Calculated properties

HISS predicts that the (100) surface of SrSnS2 in P21/m (12.6 Å film) has a calculated smallest direct gap of 1.887 eV.

r²SCAN gives ordered Ta0.2Nb0.8 in I4/m, tetragonal a lattice constant a of 7.385 Å, a lattice constant c of 3.304 Å, a density of 10.19 g/cm³, a mean distance to the nearest neighbour of 2.839 Å and a shortest distance between two atoms of 2.829 Å.

mBEEF predicts that the (001) surface of LiInSi2O6 in C2/c (10.1 Å film) (remark: doubtful: it includes the strain energy of another functional's geometry) has a surface energy of 1.4 J/m2.

r²SCAN predicts that a neutral Te-on-Bi antisite (Te_Bi) (8-fold site) in BiTeO4 in Cc, monoclinic (24-atom cell, from the pure elements) has a formation energy of 3.0 eV.

LDA predicts that the (10-10) facet of 4H-silicon carbide in P6_3mc, hexagonal (8.0 Å film, hydrogen-capped) has an ionization potential of 5.0 eV.

r2SCAN+D3(BJ) predicts that the (001) facet of NbSn in Cmcm, orthorhombic (4.4 Å film) has a density of states within about 0.2 eV of the Fermi level of 0.947 states/eV per atom.

r2SCAN+D3(BJ) predicts that the (100) facet of KLi2F3 in I4/mmm, tetragonal (7.5 Å film) has an electron affinity of 0.5 eV.

HSE gives a neutral W-site vacancy (V_W) in TaWS2Se2 in R3m, rhombohedral (24-atom cell) a density of states within about 0.4 eV of the Fermi level of 0.469 states/eV per atom.

HSE gives a neutral Mo-site vacancy (V_Mo) (site 5 of 8) in WMo9Ge4Si2 in P1, triclinic (32-atom cell) a density of states within about 0.4 eV of the Fermi level of 0.434 states/eV per atom.

r²SCAN predicts that a Fe atom occupying an Al lattice site (Fe_Al) (next to 8 Al, 1 Cu, 2 Ti and 1 W) in Ti2WCuAl8 in Amm2, orthorhombic (1 in 24) has a density of states within about 0.4 eV of the Fermi level of 0.379 states/eV per atom, a spin polarisation near the Fermi level of -5.87 %, a net spin moment of the cell of 2.2 μB and a largest spin moment on one atom of 2.492 μB.

PET-OMAD-S (machine-learned potential) gives SrBiAsS6 in P312, trigonal a bulk modulus of 44 GPa.

vdW-DF-cx predicts that La4SOSe4 in Amm2 (remark: doubtful: it includes the strain energy of another functional's geometry) has a formation energy of -2.4 eV/atom.

LDA gives the (11-20) facet of Ga3AlPSb3 in P3m1, trigonal (4.2 Å film) an ionization potential of 5.3 eV.

BEEF-vdW gives YNi4InAl2 in C2/m, monoclinic a volume of 16 Å³/atom.

PET-MAD-S 1.6 (machine-learned potential) gives a neutral H interstitial defect (H_i) in Pb3Sn2HgTe6 in Pm, monoclinic (24-atom cell, from the pure elements) a formation energy of 1.2 eV.

HSE predicts that the (10-10) facet of Sc3RhNi2Sn3 in P-62m, hexagonal (18.8 Å film) has a work function of 3.7 eV.

r²SCAN gives the (100) facet of ScPtPdZn in I-4m2, tetragonal (8.2 Å film) a surface energy of 1.6 J/m2.

LDA predicts that a Mn atom occupying a Cu lattice site (Mn_Cu) in delafossite copper gallium oxide (14.3% Mn) has a calculated widest gap near the Fermi level of 0.289 eV and a calculated gap between filled and empty levels of 0.000 eV. Experiment gives undoped CuGaO2 (R-3m) a band gap of 2.55 eV (powder, optical absorption).

HSE gives the (100) facet of Pt4Cu3 in I4/mmm, tetragonal (4.1 Å film) (remark: doubtful: it includes the strain energy of another functional's geometry) a surface energy of 1.9 J/m2.

r2SCAN+rVV10 gives the (100) facet of Sr4PbS5 in I4/mmm, tetragonal (4.2 Å film) an ionization potential of 4.7 eV.

r²SCAN predicts that the (100) facet of SrIrPdGa2 in P4/nmm, tetragonal (8.7 Å film) has a surface energy of 1.1 J/m2.

r²SCAN predicts that Ni2FeTaO6 in R3, rhombohedral has a calculated widest gap near the Fermi level of 1.492 eV and a calculated gap between filled and empty levels of 1.492 eV.

MS0 predicts that Sc4BiTe3 in I4/mmm, tetragonal (remark: doubtful: it includes the strain energy of another functional's geometry) has a formation energy of -1.1 eV/atom.

vdW-DF2 predicts that Ti6CN2 in P4_2/mnm, tetragonal has a density of states within about 0.4 eV of the Fermi level of 0.604 states/eV per atom.